Calculated properties

rhombohedral VCr2AlO6 in R3, #146 by SevenNet-0+D3(BJ) (machine-learned potential) (remark: not the ground state; without LO-TO splitting) => highest phonon wavenumber at q = 0 (without LO–TO splitting) 631 cm^-1
Hf2ZrS3Se3 in P3m1, +1.5% biaxial strain in the (0001) plane by rev-vdW-DF2 => mean atomic volume 24.0 A^3/atom
tetragonal Sr2ZrSnO6 in I4/m, #87 by TPSS (remark: doubtful: it includes the strain energy of another functional's geometry) => structural energy difference relative to the Amm2 form -41.83 meV per atom
GeSi3 in Pmm2, at 4 GPa by DFT-PBEsol (remark: doubtful: the gap is so narrow that the bands may be inverted) => harmonic average of the effective mass of holes over crystal directions 0.191 m₀
B20 NiSi in P213, +2.4% biaxial strain in the (001) plane by DFT-PBEsol => density of states within about 0.2 eV of the Fermi energy 0.312 states/eV per atom, total energy per atom referenced to zero strain 5.654 meV per atom, mean biaxial stress (tension positive) 3.374 GPa
γ-titanium aluminide, with the lattice vectors of TiGa by rSCAN => density of states within about 0.2 eV of the Fermi energy 0.787 states/eV per atom, Fermi-surface average of vF 4.108 10⁵ m/s
trigonal ordered In0.5Ga0.5P0.5Sb0.5 in P3m1, #156 by DFT (LDA) (remark: without LO-TO splitting) => highest phonon wavenumber at q = 0 (without LO–TO splitting) 338 cm^-1
rhombohedral ordered HgS0.2Se0.4Te0.4 in R3m, #160 by DFT-HSE06 => calculated energy gap 0.00 eV
trigonal HgZn2STe2 in P3m1, #156 by DFT-PBE (remark: without LO-TO splitting) => highest phonon wavenumber at q = 0 (without LO–TO splitting) 282 cm^-1
LiO4Cl, isolated sheet by PBE+D3(BJ) => E_vac − E_CBM 2.05 eV
β-iron monoboride in Pnma, #62 by DFT-r2SCAN => density of states within about 0.2 eV of the Fermi energy 0.568 states/eV per atom, spin polarization near the Fermi level -43.20 %, maximum atom-resolved spin moment 2.086 μB [expt.: ordered moment 1.1 μB (for Fe, 4 K, magnetisation)]
rhombohedral ordered Sn0.2Si0.8 in R3m, #160 by DFT-PBE => mean atomic volume 23.6 A^3/atom